Computed values

Calculations on W2TeO9 in Cmmm (-1.2% uniaxial strain parallel to [001]) with DFT-PBEsol yield a volume of 15 Å³/atom. Calculations on Zr4Al3 in P6/mmm with EAM (force field) (remark: doubtful: it relaxed to a cell whose proportions differ from the given one's by over 8%) yield a volume of 20 Å³/atom. When Pt (Fm-3m) is measured, the volume is 15.08 Å³/atom (diffraction). Calculations on fcc Pt with PW91 yield a volume of 16 Å³/atom. In the lab, GaN (P63mc) shows a volume of 11.52 Å³/atom (diffraction). Calculations on α-GaN with RPBE yield a volume of 12 Å³/atom.